Calculated properties

Within HSE06, rock salt barium oxide in Fm-3m is found to have a computed band gap of 3.3 eV. When BaO (Fm-3m) is measured, the band gap is 4.2 eV (single crystal). Within PBEsol, Pb7O4(BO3)Br3 in C2/c is found to have a volume per atom of 21 Å³/atom. In the lab, Pb7O4(BO3)Br3 (C2/c) shows a volume of 21.17 Å³/atom (293 K, diffraction). Within HSEsol, EuMg2Sb2 in P-3m1 is found to have a computed band gap of 1.0 eV. Within r2SCAN0, Ba4Ge3S9Cl2 in P63 (on the r2SCAN+rVV10 structure) is found to have a computed Eg^dir of 4.78 eV. When it is measured, the band gap is 2.91 eV (hexagonal). tetragonal cerium dicarbide in I4/mmm was studied in r2SCAN+D4 (remark: in its own antiferromagnetic order), where its magnetic moment equals 0.0 μB/atom. ZrTe3O8 in Ia-3 was studied in B3LYP, where its high-frequency dielectric constant equals 3.91. Within PBEsol, LBO (lithium triborate) is found to have an E_form of -2.5 eV/atom. Experimentally, LiB3O5 (Pna21) has a formation enthalpy of -1113.7 kcal/mol for Li2B6O10 (polycrystal, 298 K, solution calorimetry). Within optB88-vdW, MAX-phase V2GeC is found to have a c33 of 274 GPa, a c44 of 145 GPa and a c66 of 80.1 GPa. Within HSEsol, tetragonal scheelite BiVO4 in I41/a is found to have a unit-cell parameter a of 5.071 Å and a cell parameter along the c axis of 11.500 Å. Measurements on BiVO4 (I41/a) find a = 5.147, c = 11.722 Å (tetragonal scheelite type). Within BLYP, full-Heusler Pd2HfIn is found to have a unit-cell parameter a of 6.707 Å. As measured, Pd2HfIn (Fm-3m) has a = 6.534 Å (polycrystal, powder X-ray diffraction). Within BEEF-vdW, RbClO3 (rubidium chlorate) in R3m is found to have a unit-cell parameter a of 6.209 Å and a cell parameter along the c axis of 8.851 Å. When it is measured, a = 6.089, c = 8.174 Å (298 K, X-ray powder diffraction). Within DD-r2SCANH with spin-orbit coupling, Ba3InS4Cl in I4/mcm (geometry from r2SCAN plus rVV10 nonlocal correlation) is found to have a computed Eg^dir of 4.73 eV.